Experimentally, unstrained PtS (P42/mmc) has a volume of 18.36 Å³/atom (diffraction). Within DFT (r2SCAN), PtS in P42/mmc (-3% biaxial strain in the (100) plane) is found to have a volume of 18 Å³ per atom.
Within MACE-MPA-0 (machine-learned potential), monoclinic PbHfSi2CGe3 in Cm is found to have a bulk modulus of 52 GPa.
tetragonal Cd2TlKF4Cl2 in I4mm (at 1 GPa) was studied in mTASK, where its calculated band gap equals 4.5 eV.
rhombohedral YSc2Ga2N5 (yttrium scandium gallium nitride) in R-3m was studied in DFT (PBEsol), where its bulk modulus equals 204 GPa.
hexagonal SnMgSe2 (tin magnesium selenide) in P63mc was studied in r2SCAN+rVV10 (remark: without LO-TO splitting), where its highest zone-center phonon equals 306 cm⁻¹.
tetragonal Tl4Cu3AgS4 (thallium copper silver sulfide) in I-42m was studied in WC (remark: doubtful: it includes the strain energy of another functional's geometry), where its energy of mixing from TlCuS and TlAgS in the P4/nmm structure equals 16.38 meV/atom.
Within DFT (PBEsol), trigonal CsHgInBr6 (cesium mercury indium bromide) in P312 (remark: doubtful) is found to have a hole mass (harmonic mean over directions) of 3.222 m_e.
tetragonal Li2TlGaS4 (lithium thallium gallium sulfide) in I-4 was studied in DFT (r2SCAN), where its volume equals 22 Å³ per atom.